Calculated properties

PdF2 (palladium(II) fluoride) [I4_1/amd]
functional: r2SCAN
largest atomic moment: 1.32 μB
magnetisation: 0.00 T
lead of parallel spins over the best other order: -161.5 meV per magnetic atom

CuCl4 [P2_1/c]
functional: r²SCAN+rVV10
remark: the magnetic order is undecided
largest atomic moment: 0.56 μB
magnetisation: 0.10 T
lead of parallel spins over the best other order: 0.2 meV per magnetic atom

Na3CoGeO5 [P2_1]
functional: r²SCAN+U
largest atomic moment: 2.77 μB
magnetisation: 0.00 T
lead of parallel spins over the best other order: -133 meV per magnetic atom

Ba3FeRhO7 [I4mm]
functional: r2SCAN
remark: the magnetic order is undecided
largest atomic moment: 3.07 μB
magnetisation: 0.34 T
size of the spin polarisation at Fermi level: 56 %
lead of parallel spins over the best other order: 1 meV per magnetic atom

NaMnI4 [Cc]
functional: r2SCAN
largest atomic moment: 4.01 μB
magnetisation: 0.20 T
lead of parallel spins over the best other order: 5 meV per magnetic atom

ScMnCo4 [Cmmm]
functional: r2SCAN
largest atomic moment: 3.38 μB
magnetisation: 1.37 T
size of the spin polarisation at Fermi level: 56 %
lead of parallel spins over the best other order: 126 meV per magnetic atom

CoPO4 [Pnma]
functional: r2SCAN
largest atomic moment: 2.91 μB
magnetisation: 0.00 T
lead of parallel spins over the best other order: -29.5 meV per magnetic atom
lab value: ordered moment 3.1 μB (for Co, neutron powder diffraction)

CsCuF4 [P4/mmm]
functional: HSE06
largest atomic moment: 1.26 μB
magnetisation: 0.00 T

V3S4 (trivanadium tetrasulfide) [C2/m]
functional: PBE
largest atomic moment: 1.51 μB
magnetisation: 0.00 T
size of the spin polarisation at Fermi level: 0.0 %
lead of parallel spins over the best other order: -43 meV per magnetic atom

La2Ru2Cd [P4/mbm]
functional: r2SCAN
largest atomic moment: 0.33 μB
magnetisation: 0.07 T
size of the spin polarisation at Fermi level: 21 %
lead of parallel spins over the best other order: 1.6 meV per magnetic atom

Co2Mn2W3O13 [Cmm2]
functional: PBE
largest atomic moment: 3.83 μB
magnetisation: 0.08 T
lead of parallel spins over the best other order: -32 meV per magnetic atom

ReTe2Cl12 [P-1]
functional: r²SCAN+rVV10
largest atomic moment: 1.75 μB
magnetisation: 0.00 T
lead of parallel spins over the best other order: -9 meV per magnetic atom